First-principles data

Crystal  Space group  System  Theory  V/N [Å³ per atom]  observed
Kr  No. 225  -  rev-vdW-DF2  45.6  -
PuRh3  No. 221  +3.6% biaxial strain parallel to (111)  DFT-PBEsol  15.7  unstrained PuRh3 (Pm-3m): volume = 16.11 Å³/atom (diffraction)
C4H6Te4  No. 14  -  r²SCAN+D3(BJ)  15.1  -
TaNbV2GeSi  Pm  -  PET-OMat-S (machine-learned potential)  15.2  -
C9H5N  No. 2  P = 1 GPa  HSE06+D3(BJ)  10.2  C9H5N (P-1) at ambient pressure: volume = 11.57 Å³/atom (173 K, diffraction)
VSe5  No. 63  ferromagnetic (001) planes stacked antiferromagnetically  r²SCAN+D3(BJ)  23.7  -
SiO2  No. 19  +1% biaxial strain parallel to (010)  PET-OMAD-S (machine-learned potential)  15.2  unstrained SiO2 (P3221): volume = 12.54 Å³/atom (diffraction)
HfZrTiNi4As3P  No. 6  -  MACE-MPA-0 (machine-learned potential)  15.4  -
CN  No. 216  -  PET-OMAD-S (machine-learned potential)  5.4  -
rhombohedral Cr2Se3  R-3  -1% biaxial strain in the (0001) plane  DFT-PBEsol  19.1  unstrained Cr2Se3 (R-3): volume = 19.49 Å³/atom (diffraction)
MnCoPt6  No. 99  -  MACE-MPA-0 (machine-learned potential)  15.0  -
La2Au2CuPt3  No. 8  +1.2% biaxial strain parallel to (001)  PET-OMat-S (machine-learned potential)  21.0  -
hcp Ru  -  +1.5% uniaxial strain parallel to [11-20]  SevenNet-0 (machine-learned potential)  14.0  unstrained Ru (P63/mmc): volume = 13.57 Å³/atom (diffraction)
CdP2  No. 160  -  optPBE-vdW  23.5  CdP2 (Pna21): volume = 23.07 Å³/atom (diffraction)
Ag2CuSbS4  No. 121  -  DFT-PBEsol  21.7  -
ScTiCoZn  No. 99  -  MACE-MPA-0 (machine-learned potential)  15.6  -
V2Cr2Al5  No. 71  +1% biaxial strain parallel to (001)  DFT-PBEsol  14.0  -
Y2CrMoCSi2  Cm  -  DFT-PBEsol  16.3  -
RuIr3  No. 221  -  PET-OMat-S (machine-learned potential)  14.3  -
Cr4Ga  I4/m  -  DFT-r2SCAN  11.8  -
SnSe  I4/m  at 1 GPa  DFT-PBEsol  30.1  SnSe (Fm-3m) at ambient pressure: volume = 27.27 Å³/atom (diffraction)
Ba2LaNbO6  No. 12  +3% uniaxial strain parallel to [010]  DFT-r2SCAN  16.4  unstrained Ba2LaNbO6 (C2/m): volume = 15.61 Å³/atom (300 K, diffraction)
TiCu2Al  P63/mmc  -  SOGGA  13.6  TiCu2Al (Fm-3m): volume = 13.66 Å³/atom (diffraction)
LaBiO4  No. 15  -1% uniaxial strain parallel to [010]  DFT-HSE06  14.6  -